LDA gives hexagonal Ni3CoSiGe in No. 187 a formation energy per atom of -0.43 eV/atom. PBEsol gives rhombohedral Al2Sc3Y3N8 in No. 160 (+1.5% axial strain along [1-100] at fixed cross-section) an energy relative to the unstrained structure of 2.870 meV per atom and a σ (uniaxial, tension positive) of 5.202 GPa. PET-MAD-S 1.6+D3(BJ) (machine-learned potential) gives SrMg3PbN4 in P1 (Cm order with 36% unlike pairs) (remark: doubtful: a label or description may not fit the structure that was computed) a ΔE relative to the Cm ordered structure (46% unlike pairs) of -1.149 meV per atom. rVV10 gives C6H10Cl4N4Ni in P-1 (remark: without LO-TO splitting) a top zone-centre optical mode of 3215 cm^-1. r²SCAN predicts that hexagonal AlNb3N2 in No. 194 (under biaxial strain of -2% in the (0001) plane) has a strain along the (0001) plane normal of 3.562 %. PBEsol predicts that monoclinic BiYNa2Te4 in No. 10 has a formation energy per atom of -0.91 eV/atom. DD-r²SCANH+SOC predicts that orthorhombic TiLa3O4Cl5 in No. 62 has a calculated smallest direct gap of 5.940 eV. r²SCAN-L gives trigonal MoSe2 in No. 164 (using the NbSe2 cell parameters) an electronic DOS in a window of about ±0.2 eV centered on the Fermi energy of 0.540 states/eV per atom and a ⟨vF⟩ of 2.748 10⁵ m/s. r²SCAN0 gives trigonal HfSrTeO6 in No. 149 (using the SrPtTeO6 cell parameters) a calculated smallest direct gap of 6.545 eV. r²SCANh gives cubic CdCa2SeO6 in No. 225 a calculated band gap of 2.38 eV. PBEsol+SOC gives cubic Laves phase YCo2 in Fd-3m an electronic DOS in a window of about ±0.2 eV centered on the Fermi energy of 1.325 states/eV per atom, a largest atomic spin magnetic moment of 0.978 Bohr magnetons and a highest atom-resolved orbital moment mL in absolute value of 0.073 Bohr magnetons. r²SCAN+D3(BJ) gives W2TiS2Se4 in P3m1 (-2.4% uniaxial strain along [11-20]) an atomic volume of 20.2 Å3/atom. PBEsol predicts that orthorhombic Al4Cu3CoTa4 in No. 38 (10 GPa) has an electronic DOS in a window of about ±0.4 eV centered on the Fermi energy of 0.709 states/eV per atom. HSE06@PBE gives scheelite-type MoCaO4 in No. 88 (under biaxial strain of -2% in the (001) plane) a calculated smallest direct gap of 5.225 eV. Experiment gives unstrained MoCaO4 (I41/a) a band gap of 3.87 eV (powder, optical band gap). PBEsol gives tetragonal GaAgGeSe4 in No. 82 (remark: without LO-TO splitting) a top zone-centre optical mode of 277 cm^-1. OFR2 gives Y4O3 in I4/mmm an atomic volume of 16.0 Å3/atom. r²SCAN predicts that tetragonal Al2Ir2FeMnNb2 in No. 115 has a magnetic moment per atom of 0.65 μB/atom. PBEsol+DMFT predicts that AlMn2B2 MAB phase (under biaxial strain of +1.2% in the (100) plane) has a largest persistent d-electron local moment in the paramagnet of 0.511 Bohr magnetons, a max. instantaneous d moment of 1.884 Bohr magnetons and a mass enhancement m*/m of 1.659. BLYP predicts that Pb3HgTe4 in P4/mmm has an atomic volume of 37.2 Å3/atom. HSE06 gives Ta2IrO6 in P-3m1 an electronic DOS in a window of about ±0.2 eV centered on the Fermi energy of 0.261 states/eV per atom, a G_VRH of 114.6 GPa, a Young's modulus (Voigt–Reuss–Hill average) of 303.3 GPa, a stiffness matrix element C11 of 466.3 GPa, a stiffness matrix element C12 of 206.7 GPa and a stiffness matrix element C13 of 208.6 GPa. PBEsol predicts that Al3ScO6 in R-3 has a direction-averaged optical dielectric constant of 3.804, a directionally averaged long-wavelength refractive index of 1.950 and a ne − no of -0.024. PBE+U predicts that MnHgCoF6 in P42nm has a largest atomic spin magnetic moment of 4.690 Bohr magnetons. MACE-MPA-0 (machine-learned potential) predicts that orthorhombic AuLaTe2 in No. 58 (remark: doubtful: it relaxed to a cell whose proportions differ from the given one's by over 8%) has a formation energy per atom of -1.02 eV/atom. r²SCAN predicts that orthorhombic CuBaO2 in No. 65 (uniaxial strain ∥ [010]: +0.8%) has an energy relative to the unstrained structure of 0.691 meV per atom and a σ (uniaxial, tension positive) of 1.805 GPa. HLE17 gives orthorhombic AgHS in No. 39 a me* of 0.51 m0. HSE06 predicts that Cs2Na2HfSe4 in C222 (on the lattice of Cs2Ag2HfSe4) has a calculated smallest direct gap of 3.636 eV. HSE06 gives tetragonal Bi2CuAuO2Se2 in No. 115 a calculated smallest direct gap of 1.078 eV and a directionally averaged hole effective mass (harmonic mean) of 0.395 m0. HSE06+D3(BJ) predicts that trigonal ordered Ta0.5Nb0.5S2 in No. 164 has an atomic volume of 17.9 Å3/atom. PET-OMat-S (machine-learned potential) gives orthorhombic ZnNiCoZr in No. 22 (under biaxial strain of +1.5% in the (110) plane) (remark: doubtful: it relaxed to a cell whose proportions differ from the given one's by over 8%) an energy relative to the unstrained structure of 1.829 meV per atom and an average of the two in-plane principal stresses (tension taken as positive) of 1.517 GPa. r²SCAN predicts that tetragonal Mo3W4 in No. 139 (+2% axial strain along [110] at fixed cross-section) has an energy relative to the unstrained structure of 9.132 meV per atom and a σ (uniaxial, tension positive) of 9.322 GPa. PBEsol gives tetragonal CuNi2Au4Co in No. 99 an atomic volume of 13.8 Å3/atom. SevenNet-l3i5 (machine-learned potential) gives rhombohedral Fe2PdCo5 in No. 160 a bulk modulus B0 of 150 GPa.